According to r2SCAN, the (111) surface plane of MnFeB3 [Cmcm, orthorhombic] has a surface energy of 2.0 J/m². At the r2SCAN+rVV10 level, zinc hexathiohypodiphosphate [C2/m, monoclinic] shows a bulk modulus of 36 GPa. In the lab, CuAlS2 (I-42d) shows a highest zone-centre phonon of 446 cm⁻¹ (single crystal, 300 K, Raman scattering). At the r2SCAN level, chalcopyrite CuAlS2 [I-42d] shows a least Grüneisen parameter of a zone-centre line above 50 cm⁻¹ of -0.05, a highest zone-centre line's Grüneisen parameter of 1.40, a highest zone-centre line's slope with pressure of 7.03 cm⁻¹ per GPa, a highest vibration at Γ, without the longitudinal shift of 442 cm⁻¹, a highest Raman-active line's slope with pressure of 7.03 cm⁻¹ per GPa and a bulk modulus under hydrostatic pressure of 88 GPa. At the r2SCAN+rVV10 level, MgSb2 [C2/m, monoclinic] shows an energy of formation of -0.1 eV per atom. At the HSE06, on the structure from r2SCAN+U, of the electrons alone, at long wavelengths level, FeVSbO6 [P4_2nm, tetragonal] shows a birefringence of 0.119 and a refractive index of 2.336. At the derived from AMSET without the carriers' screening of phonons (r2SCAN's bands fitted to HSE06's, with spin-orbit coupling), and from the phonons' Boltzmann equation (r2SCAN+rVV10) level, Ga4GeSb2Te [I-42m] shows a peak figure of merit with holes at 600 K for the lattice scaled from 300 K of 0.295. At the r2SCAN level, Ba2PaO4 [Pbam, orthorhombic] shows a volume of 19 Å³ per atom. At the r2SCAN level, Y2SbTe [R-3m] shows a contrast of the reflectance between polarisations at 800 nm of 1 points. According to HSEsol, silver orthosilicate [P4_2/n, tetragonal] has a calculated least direct gap of 2.43 eV, a density of 6.71 g/cm³ and an energy above competing phases of -4 meV/atom. According to r2SCAN, MgInF5 [C2/c] has a volume of 13 Å³ per atom. At the r2SCAN level, La2(CN2)3 [C2/m, monoclinic] shows a lattice thermal conductivity along a at 300 K by the Boltzmann equation in r2SCAN of 3.37 W/(m K), a lattice thermal conductivity along b at 300 K by the Boltzmann equation in r2SCAN of 4.37 W/(m K), a lattice thermal conductivity along c at 300 K by the Boltzmann equation in r2SCAN of 7.41 W/(m K), a free path beyond which half of the heat is carried at 300 K by the Boltzmann equation in r2SCAN of 29.9 nm, a mean lattice thermal conductivity with one isotope of each element at 300 K by the Boltzmann equation in r2SCAN of 5.08 W/(m K) and a share of the heat-carrying phonons' scattering that is by four-phonon collisions at 300 K by the Boltzmann equation in r2SCAN of 20.8 %. According to r2SCAN, thorium titanate [C2/c, monoclinic] has a bulk modulus of 175 GPa.